Simulation summary

Task: estimate the r²SCAN result for BaAgGe [P63/mmc].
Answer: theoretical band gap 0.0 eV

Q: What does r2SCAN+rVV10 give for KLa3O2N2 [Cm]?
A: The theoretical band gap is 1.4 eV.

Q: What does r²SCAN give for Pd3Sb [I4/mmm]?
A: The theoretical band gap is 0.0 eV.

Q: What does HSE06 give for HgUO4 [R-3m]?
A: The theoretical band gap is 3.2 eV.

Task: estimate the DD-RSH-CAM with spin-orbit coupling result for NaZn2GaTe4 [I-42m].
Answer: theoretical band gap 2.2 eV

Task: estimate the HSE06 result for Na2PdP2 [P4/mbm].
Answer: theoretical band gap 0.0 eV

Task: estimate the HSE06 result for zinc-blende MnS.
Answer: theoretical band gap 3.3 eV

Q: What does HSE06 give for TbBS3 [Pna21] (remark: 4f levels left out)?
A: The theoretical band gap is 3.3 eV.

Q: What does HSE06 give for PbZnS2 [Pnma]?
A: The theoretical band gap is 2.5 eV.

Q: What does r²SCAN give for Li3PdH3 [P4/nmm]?
A: The theoretical band gap is 0.0 eV.

Q: What does G0W0 with spin-orbit coupling give for AgPbF3 [R3c]?
A: The theoretical band gap is 4.9 eV.

Task: estimate the HSE06 result for KIO3 [R3].
Answer: theoretical band gap 4.1 eV
Experimentally, KIO3 (P1) has an optical gap of 4.02 eV (single crystal, 298 K, optical absorption edge).

Task: estimate the r2SCAN+rVV10 result for Ag2ZnTeI2 [P63mc].
Answer: theoretical band gap 1.6 eV

Q: What does DD-RSH-CAM with spin-orbit coupling give for Tl2SnCl6 [Fm-3m]?
A: The theoretical band gap is 4.6 eV.

Task: estimate the r²SCAN result for Cs2SnF6 [P-3m1].
Answer: theoretical band gap 6.7 eV

Task: estimate the r²SCAN result for LiMnS2 [P4/mmm].
Answer: theoretical band gap 0.0 eV

Q: What does DD-r2SCANH with spin-orbit coupling give for Y2ZnGa2O7 [P63mc]?
A: The theoretical band gap is 5.3 eV.

Task: estimate the r²SCAN result for Tl2Sr2CuO6 [I4/mmm].
Answer: theoretical band gap 0.0 eV

Task: estimate the HSE06 result for RbOH·H2O [Cmc21].
Answer: theoretical band gap 6.1 eV

Q: What does HSE06 give for Rb2Ni3S4 [Fmmm]?
A: The theoretical band gap is 2.3 eV.

Task: estimate the HSE06 result for TaO2F [P4/mmm].
Answer: theoretical band gap 3.1 eV
Experimentally, TaO2F (perovskite-type with empty A site, Pm-3m) has a band gap of 4.1 eV (powder, diffuse reflectance).

Q: What does r²SCAN give for CaLaAl2Si2 [P-6m2]?
A: The theoretical band gap is 0.0 eV.

Q: What does HSE06 give for RbK3Te4 [P-6m2]?
A: The theoretical band gap is 1.0 eV.

Task: estimate the r²SCAN result for Cu2ZnSiSe4 [I-42m].
Answer: theoretical band gap 0.8 eV
Experimentally, Cu2ZnSiSe4 (orthorhombic, wurtzite-derived, Pmn21) has a band gap of 2.2 eV.